Task: estimate the GGA-PBEsol result for ThCr2Si2-type BaPd2As2 in I4/mmm, no. 139 (cell parameters taken from BaCu2As2).
Answer: calculated electronic band gap 0.00 eV
Measurements on unstrained BaPd2As2 (I4/mmm) find a band gap of 0 eV (a metal, no gap).

Task: estimate the PBEsol+D3(BJ) result for Be3MgO4 in I-42m (-1.5% biaxial strain in the (100) plane).
Answer: calculated electronic band gap 5.78 eV

Task: estimate the GGA-PBE result for YSc2InN4 in I-4m2, no. 119 (+2.4% (110) biaxial strain, out-of-plane dimension fixed).
Answer: calculated electronic band gap 0.63 eV

Q: What does PBE0@PBE give for CdZnSe2 in P-4m2, no. 115?
A: The calculated electronic band gap is 2.45 eV.
In experiments on CdZnSe2 (alloy, F-43m), the band gap is 2.1 eV (experimental value quoted from Adachi's 2009 compilation).